Simulation summary

With GGA-PBE, we obtain for LiAlS2 (lithium aluminum disulfide) in P3m1, #156 (remark: doubtful) a hole effective mass mh* harmonically averaged over directions of 0.978 m_0.
With GGA-PBEsol, we obtain for AlIn3O6 in R3, #146 (biaxially strained by -3.6% in the (0001) plane, cell otherwise fixed) (remark: without LO-TO splitting) a highest phonon wavenumber at q = 0 (without LO–TO splitting) of 708 cm-1.
Calculations on γ′-Ni3Al in Pm-3m (at 8 GPa) with GGA-PBEsol yield a net spin moment of 0.16 μ_B/atom. As measured, Ni3Al (Pm-3m) at ambient pressure has a saturation moment per atom of 0.0563 μB (magnetization measurement).
With GGA-PBEsol, we obtain for a two-dimensional (2D) nanosheet of Ga6SSe5 (remark: doubtful) an ionization potential of 5.94 eV.
With GGA-PBE, we obtain for C2Ge3Pb2Si3 in R3m, #160 an E_form of 0.49 eV atom⁻¹.
With GGA-PBEsol, we obtain for ClIn4La3 in I4/mcm, #140 ((100) biaxial strain, ε = -1.5%) an electronic density of states near the Fermi level (within about 0.4 eV) of 0.435 states/eV per atom, an energy difference ΔE with respect to the unstrained lattice of 5.460 meV/atom and a half-trace of the in-plane stress tensor (compression negative) of -2.162 GPa.
Calculations on Mg4H7F in Amm2 (-0.5% uniaxial strain along [010]) with GGA-PBEsol yield a unit-cell edge length a of 6.035 angstrom, a cell parameter along the b axis of 6.299 angstrom, a c-axis lattice parameter of 6.394 angstrom, a theoretical density of 1.684 g cm⁻³, an average nearest-neighbor distance ⟨dNN⟩ of 1.927 angstrom and a minimum first-shell distance around H of 1.908 angstrom.
Calculations on Li3PS2Se2 in P2_1, #4 with PET-OMAD-S (machine-learned potential) yield a polycrystalline transverse sound velocity of 1.923 km/s and a θD from the mean sound velocity of 233.4 K.
With GGA-PBEsol, we obtain for In2STe in Fmmm, #69 ((001) biaxial strain, ε = +1.6%) a mean atomic volume of 28.3 Å³/atom.
With GGA-PBE, we obtain for AuGaSSe in I2_12_12_1, #24 a theoretical density of 6.585 g cm⁻³, an average nearest-neighbor distance ⟨dNN⟩ of 2.425 angstrom, a unit-cell edge length a of 5.773 angstrom, a cell parameter along the b axis of 5.886 angstrom, a c-axis lattice parameter of 11.21 angstrom and an average of the 4 shortest interatomic distances from the Au site of 2.586 angstrom.
Calculations on SiC (silicon carbide) in Imm2, #44 with GGA-PBE yield a θD from the mean sound velocity of 984.9 K. Measurements on SiC (adamantine) find a Debye temperature of 1185 K (single crystal).
With r2SCAN meta-GGA, we obtain for maricite NaMnPO4 in Pnma (remark: not the ground state) a unit-cell edge length a of 10.50 angstrom, a cell parameter along the b axis of 6.332 angstrom, a c-axis lattice parameter of 4.978 angstrom, a theoretical density of 3.471 g cm⁻³, an average nearest-neighbor distance ⟨dNN⟩ of 1.736 angstrom and a minimum first-shell distance around P of 1.530 angstrom. Experimentally, NaMnPO4 (Pnma) has a = 10.528, b = 6.321, c = 4.985 Å (on the paper's own axes) and a density of 3.41 g/cm³ (natrophilite, natural mineral).
Calculations on LiGeTaO5 in C2/c (-1.2% uniaxial strain along [010]) with GGA-PBE (remark: doubtful) yield a hole effective mass mh* harmonically averaged over directions of 3.711 m_0.
Calculations on berlinite-type boron phosphate with SevenNet-0 (machine-learned potential) yield a mean atomic volume of 10.0 Å³/atom. When BPO4 (P3121) is measured, the volume is 9.48 Å³/atom (diffraction).
With GGA-PBE, we obtain for Bi5Sb3Se12 in Pm (+1.8% shear strain between [100] and [010]) a theoretical energy band gap of 0.90 eV.
Calculations on Mg3O5Zn2 in R-3m, #166 with GGA-PBE yield a unit-cell edge length a of 3.030 angstrom, a c-axis lattice parameter of 37.10 angstrom, a theoretical density of 4.791 g cm⁻³, an average nearest-neighbor distance ⟨dNN⟩ of 2.134 angstrom, a minimum first-shell distance around Mg of 2.116 angstrom and a first-shell Mg bond distance (max.) of 2.135 angstrom.
With PET-OMAD-S (machine-learned potential), we obtain for TaTi in Cmmm, #65 an E_form of 0.05 eV atom⁻¹.
Calculations on Ce3ZrO8 in P4/mmm with MACE-MPA-0+D3(BJ) (machine-learned potential) yield an E_form of -3.63 eV atom⁻¹.
Calculations on C2SiTi in P3m1, #156 (uniaxial strain ε = +1.5% along [1-100]) with r2SCAN meta-GGA yield an energy difference ΔE with respect to the unstrained lattice of 2.462 meV/atom and a uniaxial stress σ (positive in tension) of 4.571 GPa.
Calculations on WN (tungsten mononitride) in P6_3/mmc, #194 (uniaxial strain ε = +2.25% along [1-100]) with SevenNet-0 (machine-learned potential) yield a mean atomic volume of 10.4 Å³/atom. In the lab, unstrained WN (P-6m2) shows a volume of 10.23 Å³/atom (diffraction).
Calculations on a two-dimensional (2D) nanosheet of I2Te2Y with r2SCAN meta-GGA yield a conduction band minimum below the vacuum level of 4.55 eV.
Calculations on Cu3Mn2 in C2/m, #12 ((001) biaxial strain, ε = +2%) with GGA-PBEsol yield an electronic density of states near the Fermi level (within about 0.2 eV) of 0.721 states/eV per atom, a spin polarisation near the Fermi level of -29.56 %, a maximum local spin moment of 3.099 μB, an energy difference ΔE with respect to the unstrained lattice of 3.912 meV/atom and a half-trace of the in-plane stress tensor (compression negative) of 2.644 GPa.
Calculations on CGeSSn in R3m, #160 with GGA-PBEsol yield a unit-cell edge length a of 4.036 angstrom, a c-axis lattice parameter of 16.07 angstrom, a theoretical density of 5.173 g cm⁻³, an average nearest-neighbor distance ⟨dNN⟩ of 2.197 angstrom, a minimum first-shell distance around C of 2.034 angstrom and a first-shell C bond distance (max.) of 2.034 angstrom.
Calculations on Fe2Ni in Fm-3m with MACE-MPA-0 (machine-learned potential) yield a mean atomic volume of 14.1 Å³/atom.
Calculations on BiSb3SeTe5 in Cm with r2SCAN+D3(BJ)-ATM yield an E_form of -0.15 eV atom⁻¹.
Calculations on BN (boron nitride) in Fmm2, #42 ((010) biaxial strain, ε = -1.5%) with GFN1-xTB (tight binding) yield a mean atomic volume of 9.0 Å³/atom. Experiment gives unstrained BN (F-43m) a volume of 5.91 Å³/atom (diffraction).
With GGA-PBEsol, we obtain for CdGe2N4Sn in Cm, #8 a theoretical smallest valence-to-conduction band gap at the same k-point of 0.661 eV.
Calculations on RuCoNi2B4 in Pm with SevenNet-l3i5 (machine-learned potential) (remark: without LO-TO splitting) yield a highest phonon wavenumber at q = 0 (without LO–TO splitting) of 624 cm-1.
With GGA-PBEsol, we obtain for HgPb3S5Sn in I4mm, #107 (at p = 1 GPa) a unit-cell edge length a of 4.098 angstrom, a c-axis lattice parameter of 28.55 angstrom, a theoretical density of 7.627 g cm⁻³, an average nearest-neighbor distance ⟨dNN⟩ of 2.754 angstrom, a minimum first-shell distance around S of 2.633 angstrom and a first-shell S bond distance (max.) of 3.064 angstrom.
With DFT-LDA, we obtain for Mn2Ni4ZnGe in C2/m a net spin moment of 1.02 μ_B/atom.
With GGA-PBEsol, we obtain for Ag2K2SeTe in P4mm, #99 an average electron effective mass of 0.12 m_0.
With GGA-PBEsol, we obtain for LaOS in Cmce, #64 (+1.5% strain along [100], no Poisson relaxation) an average nearest-neighbor distance ⟨dNN⟩ of 2.289 angstrom, a minimum first-shell distance around La of 2.377 angstrom and a first-shell La bond distance (max.) of 2.408 angstrom.